First-principles data

WC predicts that Ti2Ge [Fd-3m] has a DOS within ~0.4 eV of EF of 0.969 states/eV per atom.

PET-OMAD-S (machine-learned potential) predicts that Ga2InP3 [P3m1] (-2.25% biaxial strain in the (0001) plane) has a strain-induced change in total energy of 10.95 meV atom⁻¹ and an average of the two in-plane principal stresses (tension taken as positive) of -3.686 GPa.

PBEsol predicts that AuInSe2 [P3m1] (remark: doubtful) has a mean Fermi speed of 3.375 10⁵ m/s.

r2SCAN predicts that Mg2GeSiO6 [R3] has a crystal density of 4.423 g/cm^3, an avg. NN distance rNN of 1.848 Å, an a-axis lattice constant of 4.843 Å, a lattice parameter c of 13.60 Å and a mean Ge-site bond distance (CN = 6) of 1.901 Å.

MACE-MPA-0 (machine-learned potential) predicts that Sr2MgBiO6 [Fm-3m] has a lowest zone-center optical phonon frequency (negative if imaginary) of -172.6 1/cm.

GFN1-xTB (tight binding) predicts that B2NP [R3m] (-0.8% biaxial strain in the (11-20) plane) has an average volume per atom of 8.9 Å³ per atom.

PET-MAD-S 1.6 (machine-learned potential) predicts that GeSiO4 [Cmmm] (+1% uniaxial strain along [010]) (remark: without LO-TO splitting) has a highest optical phonon frequency at Γ of 878 1/cm.

PBE predicts that ZrSi5N8 [I-4] has an ε(0) of 13.0.

PET-OMat-S (machine-learned potential) predicts that CrCoSb4 [P2/m] has a bulk modulus B0 of 58 GPa.

PBEsol predicts that PtPdGa2 [P4/mmm] has a lowest zone-center optical phonon frequency (negative if imaginary) of 56.89 1/cm.

LDA predicts that BVCGe [R3m] has a DOS within ~0.2 eV of EF of 0.589 states/eV per atom and a mean Fermi speed of 2.470 10⁵ m/s.

MACE-MPA-0 (machine-learned potential) gives metallic silver a GH of 26.23 GPa, a modulus of elasticity (Hill average) of 71.15 GPa, a C11 of 100.3 GPa, a C12 of 73.51 GPa, a C44 of 40.98 GPa and a ν (Hill average) of 0.356. When it is measured, the shear modulus is 30.3 GPa (fcc), the Young's modulus is 82.7 GPa (isotropic), the C11 is 124 GPa (single crystal, 300 K), the C12 is 93 GPa (single crystal, 300 K), the C44 is 43.7 GPa (single crystal) and the Poisson's ratio is 0.38 (bulk).

rev-vdW-DF2 predicts that Si2CGe [P3m1] (+0.75% uniaxial strain along [1-100]) has a DOS within ~0.4 eV of EF of 0.222 states/eV per atom.

LDA gives SnPbSi6 [R3m] an average volume per atom of 23.4 Å³ per atom.

r2SCAN gives Ni2Ag3Al3 [P4mm] (on the lattice of Ni2Cu3Al3) a DOS within ~0.2 eV of EF of 0.286 states/eV per atom.

PET-MAD-S 1.6 (machine-learned potential) predicts that ScYGaN3 [C2/c] (remark: without LO-TO splitting) has a highest optical phonon frequency at Γ of 650 1/cm.